Simulation summary

| compound | space group | functional | remark | result | observed |
|---|---|---|---|---|---|
| La$_{6}$SiAs$_{2}$Se$_{3}$ | C2/m | r²SCAN+rVV10 | - | density of states at the Fermi energy 0.33 per eV per atom | - |
| Zr2ZnSb3 | P-4m2 | DFT-r2SCAN | - | plasma frequency ω$_{p}$ 3.65 eV; root-mean-square Fermi velocity 5.06 ×10⁵ m/s; ρ·λ 20.3 ×10⁻¹⁶ Ω m²; minimum plasma frequency 2.39 eV; maximum Drude plasma frequency 4.15 eV; ρλ along the most favorable axis 16.3 ×10⁻¹⁶ Ω m² | - |
| ordered Hf$_{2.5}$Ti$_{0.5}$Ru$_{2}$ | P4/mmm | DFT-r2SCAN | - | heat of formation -0.7 eV atom⁻¹ | - |
| LiGdP$_{4}$O$_{12}$ | C2/c | DFT-r2SCAN | - | ratio of bulk modulus to shear modulus 1.62; longitudinal acoustic velocity 5.54 km/s; sound velocity v$_{T}$ (shear mode) 3.22 km/s; mean sound speed 3.57 km/s; T$_{D}$ 459 K; theoretical minimum κ$_{L}$ 1.2 W/m·K | - |
| NaCu$_{2}$AmF$_{8}$ | I422 | r²SCAN+U | - | magnitude of the spin contribution to the copper magnetic moment in the presence of SOC 0.76 μ_B; magnitude of the spin contribution to the americium magnetic moment in the presence of SOC 5.25 μ_B; total spin mag. moment incl. SO coupling 3.85 μB per formula unit | - |
| K3ZnNi2F9 | P-3m1 | r²SCAN+U | - | heat of formation -2.7 eV atom⁻¹ | - |
| Rb$_{2}$SrUTe$_{4}$ | P2/m | r²SCAN+rVV10 shifted to the HSE06 gap | - | refractive index extrapolated to infinite wavelength 2.30; high-frequency relative permittivity 5.27; index of refraction n for 589 nm light 2.54; Δn(λ → ∞) 0.153; optical anisotropy Δn (589 nm) 0.267; direct-transition absorption onset at α = 1 × 10⁴ cm⁻¹ 2.10 eV | - |
| K$_{2}$AgInF$_{6}$ | R-3 | DFT-r2SCAN | - | shortest In–F bond length 2.08 Å; shortest Ag–F bond length 2.42 Å; shortest K–F bond length 2.64 Å | - |
| Ag$_{5}$Zn$_{2}$F$_{12}$ | C2/m | DFT-r2SCAN | - | average Bader volume per Ag atom 17.3 Å³; average Bader volume per Zn atom 8.4 Å³; average Bader volume per F atom 13.5 Å³ | - |
| CaInAlS$_{4}$ | Cmcm | DFT-r2SCAN | - | mean atoms-in-molecules (AIM) charge on Ca 1.55 e; mean atoms-in-molecules (AIM) charge on In 1.39 e; mean atoms-in-molecules (AIM) charge on Al 2.35 e; mean atoms-in-molecules (AIM) charge on S -1.32 e | - |
| ScNiRuAl | Pmmm | DFT-r2SCAN | - | atomic volume 14 A^3/atom | - |
| TiNbCo$_{2}$ | P4/mmm | DFT-r2SCAN | - | Nb NQCC (absolute value) 9.95 MHz; highest nuclear quadrupole resonance frequency of niobium 1.66 MHz; EFG V$_{zz}$ (Co) -0.46 ×10²¹ V/m²; electric field gradient asymmetry η at the cobalt nucleus 0.00; Co NQCC (absolute value) 4.70 MHz; highest nuclear quadrupole resonance frequency of cobalt 1.01 MHz | - |
| Rh$_{3}$GaB | P6$_{3}$/mmc | DFT-r2SCAN | - | Rh 4d partial density of states at the Fermi level per eV per Rh atom 1.12; Ga 4s partial density of states at the Fermi level per eV per Ga atom 0.011; Ga 4p partial density of states at the Fermi level per eV per Ga atom 0.16; B 2p partial density of states at the Fermi level per eV per B atom 0.053 | - |
| AcFeHfO$_{5}$ | C2/c | r²SCAN+U | - | ΔE$_{hull}$ 55 meV/atom; D$_{calc}$ 7.69 g/cm³; E$_{form}$ (SOC) -3.185 eV atom⁻¹ | - |
| Ni$_{3}$RuAl$_{4}$ | P4/mmm | DFT-r2SCAN | - | reflection dip wavelength λ$_{dip}$ 660 nm; reflectivity at the bottom of the spectral dip 46 % | - |
| terlinguaite (Hg$_{2}$OCl) | - | r²SCAN+rVV10 | - | atomic volume 22 A^3/atom | volume = 20.11 Å³/atom (diffraction) |
| HfZr2Pd4As4 | Pm | DFT-r2SCAN | metallic, and in good metals electrons carry most of the heat | ratio of bulk modulus to shear modulus 2.41; longitudinal acoustic velocity 4.82 km/s; sound velocity v$_{T}$ (shear mode) 2.49 km/s; mean sound speed 2.79 km/s; T$_{D}$ 316 K; theoretical minimum κ$_{L}$ 0.79 W/m·K | - |
| Ca$_{3}$AuIn$_{3}$Si$_{2}$ | P-62m | DFT-r2SCAN | - | interband ε$_{2}$ averaged over 800–2500 nm 21 | - |
| BaCeN2 | P63/mmc | DFT-r2SCAN | - | 2p orbital population per N atom (occupied states) 4.1; normalized first moment of the occupied N 2p projected density of states about the VBM -1.32 eV | - |
| HfPd$_{3}$ | Pm-3m | DFT-r2SCAN | - | intensity reflection coefficient at 450 nm 63 %; intensity reflection coefficient at 550 nm 61 %; intensity reflection coefficient at 633 nm 56 %; intensity reflection coefficient at 650 nm 55 % | - |
| LaCrTe$_{3}$ | Pnma | r²SCAN+rVV10 | - | m$_{h}$* (∥ b) 0.36 m_e; hole effective mass along a 0.67 m_e; c-axis hole effective mass 0.74 m_e | - |
| Zr$_{4}$ZnSi | P4/mcc | DFT-r2SCAN | - | Zr 4d partial density of states at the Fermi level per eV per Zr atom 1.16; Zn 3d partial density of states at the Fermi level per eV per Zn atom 0.024; Si 3p partial density of states at the Fermi level per eV per Si atom 0.17 | - |
| Pt2ZnGa4 | R-3m | DFT-r2SCAN | - | heat of formation -0.5 eV atom⁻¹ | - |
| CaSb$_{2}$O$_{4}$ | C2/m | r²SCAN+rVV10 | - | conduction-band effective mass 1.10 m_e | - |
| TaMnIrPt | Pmmm | DFT-r2SCAN | - | magnitude of the spin contribution to the tantalum magnetic moment in the presence of SOC 0.40 μ_B; magnitude of the spin contribution to the manganese magnetic moment in the presence of SOC 3.36 μ_B; total spin mag. moment incl. SO coupling 2.88 μB per formula unit | - |
| V$_{6}$O$_{5}$F$_{19}$ | Cm | r²SCAN+U+rVV10 | - | first-order pressure coefficient of the electronic gap -11.7 meV/GPa; calculated dE_g/d ln V 0.30 eV; calculated rate of change of the minimum vertical gap with the natural logarithm of volume 0.30 eV; incompressibility K 25.7 GPa | - |
| La$_{2}$Rh$_{2}$O$_{7}$ | Fd-3m | DFT-r2SCAN | - | plasma frequency ω$_{p}$ 1.47 eV; root-mean-square Fermi velocity 1.99 ×10⁵ m/s; ρ·λ 47.7 ×10⁻¹⁶ Ω m²; spin polarization of the current -100 % | - |
| Y2Zn2GeSi | Pmmn | DFT-r2SCAN | - | interband ε$_{2}$ averaged over 800–2500 nm 8.0 | - |
| Ca$_{2}$AgZn$_{3}$ | Cm | DFT-r2SCAN | - | elastic constant C$_{11}$ 79.4 GPa; elastic constant C$_{12}$ 38.0 GPa; elastic constant C$_{13}$ 32.2 GPa; elastic constant C$_{22}$ 99.6 GPa; elastic constant C$_{23}$ 36.3 GPa; elastic constant C$_{33}$ 76.8 GPa | - |
| CaFeZnP | P4/nmm | DFT-r2SCAN | - | volume scaling exponent of the magnetic moment 1.09; incompressibility K 55.4 GPa | - |
| Ag$_{2}$Ga$_{4}$Al$_{3}$ | P-1 | DFT-r2SCAN | - | EFG V$_{zz}$ (Ag) -3.64 ×10²¹ V/m²; electric field gradient asymmetry η at the silver nucleus 0.56 | - |
| ordered In$_{3.5}$Ga$_{1.5}$Sn | P2/m | DFT-r2SCAN | - | intensity reflection coefficient at 450 nm 80 %; intensity reflection coefficient at 550 nm 79 %; intensity reflection coefficient at 633 nm 79 %; intensity reflection coefficient at 650 nm 79 % | - |